Simulation summary

orthorhombic strontium hafnate (SrHfO3) in Cmcm, ε_[100] = +2%, uniaxial; HSE; calculated Eg (direct): 4.954 eV; energy relative to the unstrained structure: 1.971 meV per atom; axial stress under uniaxial loading (tensile positive): 1.643 GPa; vs experimental value: SrHfO3 (Pnma): band gap = 6.1 eV (film, spectroscopic ellipsometry)
orthorhombic F6NO2V in Cmmm; r2SCAN-L; calculated band gap Eg: 3.31 eV
rhombohedral Al2Co3 in R-3m; GGA-PBEsol; magnetic moment per atom: 0.63 μ_B/atom
β-dimolybdenum nitride, +3.6% shear, axes [110] and [001]; rMGGAC; density of states within about 0.2 eV of the Fermi energy: 0.659 states/eV per atom
Hf3Sn2 in P4/mbm; SevenNet-l3i5 (machine-learned potential); atomic volume: 22.2 Å^3/atom
orthorhombic CdGa3 in Cmmm, ε_[010] = +2%, uniaxial; WC+SOC; density of states within about 0.2 eV of the Fermi energy: 0.360 states/eV per atom; ⟨vF⟩: 11.77 10⁵ m/s
TaAg in Cmme; WC; density of states within about 0.2 eV of the Fermi energy: 0.714 states/eV per atom; ⟨vF⟩: 4.509 10⁵ m/s
tetragonal Au4CeIn2Y in P4/mmm; GGA-PBEsol; atomic volume: 20.9 Å^3/atom
trigonal PbS7SeZn7 in P3m1; r²SCAN; ΔHf: -0.87 eV atom⁻¹
Ni3Ti-type Pt3Ti, biaxially strained by +0.5% in the (10-10) plane; PET-OMAD-S (machine-learned potential); atomic volume: 14.9 Å^3/atom; vs experimental value: unstrained Pt3Ti (P-3m1): volume = 14.61 Å³/atom (diffraction)
rhombohedral CdO4Zn3 in R-3m, biaxially strained by -1% in the (0001) plane; LDA (VWN); calculated Eg (direct): 0.340 eV; vs experimental value: CdO4Zn3 (alloy, P63mc): band gap = 2.46 eV (film, near-band-edge luminescence)
rhombohedral Ag2AlMgSc4 in R-3m, ε_[11-20] = +2.25%, uniaxial; PET-OMat-S (machine-learned potential); energy relative to the unstrained structure: 2.417 meV per atom; axial stress under uniaxial loading (tensile positive): 1.706 GPa
tetragonal ClFNa in I4/mmm, biaxially strained by -1.6% in the (110) plane; HSE; energy relative to the unstrained structure: 1.649 meV per atom; mean in-plane normal stress in the tension-positive convention: -0.743 GPa
trigonal Mg2Se4Si in P-3m1; MACE-MPA-0 (machine-learned potential); modulus of rigidity (Hill average): 13.80 GPa; VRH-averaged elastic modulus E: 37.05 GPa; elastic constant C11: 47.39 GPa; elastic constant C12: 33.06 GPa; elastic constant C13: 24.61 GPa; elastic constant C33: 104.9 GPa
trigonal Co2FeMnPd8 in P-31m; r²SCAN; density of states within about 0.4 eV of the Fermi energy: 0.760 states/eV per atom; degree of spin polarisation around EF: -54.37 %; largest local magnetic moment (spin contribution): 4.040 μB
rhombohedral Cl2F6Fe in R-3; r2SCAN+D3(BJ); degree of spin polarisation around EF: 99.99 %; largest local magnetic moment (spin contribution): 2.493 μB
Ca6MoWO12 in R-3, +2% uniaxial strain along [11-20]; GGA-PBEsol (remark: doubtful); direction-averaged hole mass mh (harmonic mean): 3.218 m₀
body-centered cubic molybdenum, biaxially strained by -2.25% in the (111) plane; M06-SX; density of states within about 0.2 eV of the Fermi energy: 0.374 states/eV per atom; ⟨vF⟩: 11.09 10⁵ m/s
monoclinic SrTe4Y2 in P2/m; WC; me*: 0.32 m₀
tetragonal Co2Ge2Y in I4/mmm; PET-OMat-S (machine-learned potential); frequency of the lowest Γ-point optical mode (negative values denote imaginary frequencies): 139.4 cm-1
monoclinic BaBiCuS3 in P21/m; r²SCAN; volumetric mass density: 5.533 g/cc; average nearest-neighbor distance ⟨dNN⟩: 2.647 Å; lattice parameter a: 8.712 Å; length of lattice vector b: 4.056 Å; unit-cell edge length c: 8.876 Å; conventional unit-cell parameter β: 104.4 °
trigonal Ba3CaO9Sn2 in P-3m1, (10-10) biaxial strain, ε∥ = -3%, ε⊥ = 0; vdW-DF-C09; density of states within about 0.4 eV of the Fermi energy: 0.810 states/eV per atom
monoclinic Te3Y8 in C2/m, biaxially strained by +2% in the (100) plane; PET-OMAD-S (machine-learned potential); energy relative to the unstrained structure: 6.708 meV per atom; mean in-plane normal stress in the tension-positive convention: 1.802 GPa
tetragonal carbon diselenide (CSe2) in P42/mnm, +2.25% shear, axes [110] and [001]; HSE06+D3 (remark: doubtful); direction-averaged hole mass mh (harmonic mean): 0.940 m₀
orthorhombic Mo3Nb2Ti in Cmmm; BEEF-vdW; density of states within about 0.2 eV of the Fermi energy: 1.100 states/eV per atom
monoclinic La4Se3Si3Y2 in C2/m; HISS; calculated band gap Eg: 0.00 eV
orthorhombic Fe8MnNi3 in Pmmm; PBEsol+DMFT; largest persistent d-electron local moment in the paramagnet: 3.333 μB; max. instantaneous d moment: 3.544 μB
Ni8Zn in I4/mmm, +1% uniaxial strain along [110]; SOGGA; density of states within about 0.2 eV of the Fermi energy: 1.575 states/eV per atom; degree of spin polarisation around EF: -69.73 %; largest local magnetic moment (spin contribution): 0.497 μB
tetragonal CoMo4Ru3 in I4/mmm; SevenNet-0 (machine-learned potential); elastic constant C44: 37.17 GPa; VRH Poisson's ratio: 0.450; longitudinal sound speed in the polycrystalline material: 5.191 km s⁻¹; transverse elastic wave velocity in the polycrystal: 1.561 km s⁻¹; ΘD (elastic): 217.2 K
monoclinic Cd2Pb2SSe3 in Cm, pressure: 1.5 GPa; GGA-PBEsol; calculated band gap Eg: 0.30 eV
AgIn2BiSe2 in I-4m2; r²SCAN; ΔHf: -0.32 eV atom⁻¹
tetragonal InIr4TlU4 in P4/m, biaxially strained by +0.75% in the (001) plane; GGA-PBEsol; strain along the (001) plane normal: -0.972 %